ZrTi2Nb6 (C2/m)
functional: PET-OMat-S (machine-learned potential)
remark: without LO-TO splitting
highest optical phonon frequency at Γ: 184 cm⁻¹

orthorhombic LaYScGaC (Pmmm), (001) plane strained biaxially by -0.8%
functional: PET-OMat-S (machine-learned potential)
V/N: 23 Å3/atom

tetragonal iron indium sulfide (FeIn2S4) (I-4), (110) plane strained biaxially by -1.5%
functional: r2SCAN meta-GGA
maximum atom-resolved spin moment: 3.407 μB
strain-induced change in total energy: 2.906 meV per atom
mean in-plane stress σ∥ (positive = tensile): -1.205 GPa

monoclinic ordered Al0.5Ga0.5S (Cm)
functional: mBJ
directional harmonic mean hole mass ⟨1/mh*⟩⁻¹: 0.845 m0

orthorhombic ordered ZnSe0.125Te0.875 (Pmm2)
functional: Stillinger-Weber (force field)
remark: without LO-TO splitting
highest optical phonon frequency at Γ: 301 cm⁻¹

cubic Cu4As6N12O (I-43m), at a pressure of 6 GPa
functional: r2SCAN meta-GGA
calculated band-gap energy: 0.0 eV

t-hafnium oxide
functional: PET-OMat-S+D3(BJ) (machine-learned potential)
V/N: 11 Å3/atom
measured: HfO2 (P21/c): volume 11.53 Å³/atom (diffraction)

BaCdPt (P4/nmm), -1.2% biaxial strain in the (001) plane
functional: PET-OMAD-S (machine-learned potential)
strain-induced change in total energy: 1.107 meV per atom
mean in-plane stress σ∥ (positive = tensile): -0.592 GPa

monoclinic Cr3Fe2Co2 (Cm)
functional: PET-OMat-S (machine-learned potential)
V/N: 11 Å3/atom

tetragonal Co4Al3Si (P4/mmm)
functional: GGA-PBEsol
V/N: 11 Å3/atom

tetragonal Ag2NiAu (P4/mmm), at a pressure of 4.5 GPa
functional: EAM (force field)
V/N: 15 Å3/atom

KCaNb2O6 (Cmmm), +3% shear strain between [010] and [001]
functional: optB88-vdW
DOS near EF (about ±0.2 eV): 0.181 states/eV per atom

rhombohedral Ba2LaTaO6 (R-3), -1.5% biaxial strain in (11-20), no Poisson relaxation
functional: GGA-PBEsol
remark: doubtful: the cells may differ in a second way, such as a distortion that only some of them made, so their differences needn't come from the stated change
effective mass of electrons: 0.74 m0

tetragonal Ti2Cu3 (I4/mmm), (001) plane strained biaxially by +1%
functional: r2SCAN meta-GGA
remark: doubtful
strain-induced change in total energy: 1.332 meV per atom
mean in-plane stress σ∥ (positive = tensile): 1.353 GPa

ScHfIn (P4/nmm)
functional: r2SCAN meta-GGA
formation energy from the elements: -0.3 eV per atom

orthorhombic VRh (Cmmm)
functional: GGA-PBEsol
DOS near EF (about ±0.2 eV): 0.820 states/eV per atom
Fermi-surface average of vF: 2.735 10⁵ m/s